Calculated properties

Compound & Space group & Case & Method & Computed VBM–CBM gap [eV] & expt. \\
\hline
antifluorite K$_2$Te & - & - & GW (G₀W₀@LDA) & 3.55 & - \\
Li2 O6 Te1 Ti1 & R3, rhombohedral & - & revTPSS & 2.53 & Li2 O6 Te1 Ti1 (Pnn2): band gap = 3.67 eV \\
Re1 S2 Ta1 Te2 & P3m1, trigonal & (0001)-plane biaxial strain: +0.75% & LDA & 0.00 & - \\
GeBi4Te7 & P-3m1 & - & HSEsol & 0.67 & band gap = 0.22 eV (0 K, intrinsic conductivity against temperature) \\
O3 Sr1 Ti1 & R3m, rhombohedral & - & B3LYP & 3.81 & O3 Sr1 Ti1 (perovskite): band gap = 3.2 eV (n-type anode, band-gap light photon energy) \\
rock-salt KF & - & - & PBE & 6.25 & band gap = 10.8 eV \\
Al1 As1 Ga1 P1 & R3m, rhombohedral & (11-20)-plane biaxial strain: -1% & WC+SOC & 1.02 & - \\
Al1 Ga1 In2 O6 & R3, rhombohedral & (0001)-plane biaxial strain: -1% & HSE06@PBE & 3.88 & - \\